{"formula": "orthorhombic Ca₃GeO", "sg": "Imma", "measured": "a = 6.69, b = 9.45, c = 6.69 Å (powder X-ray diffraction, on the paper's own axes)", "xc": "DFT (PBEsol)", "lattice constant a [Å]": 6.600, "lattice constant b [Å]": 9.334, "lattice constant c [Å]": 6.624, "density [g/cm³]": 3.400, "mean distance to the nearest neighbour [Å]": 2.489, "mean distance from Ge to its 12 nearest neighbours [Å]": 3.307}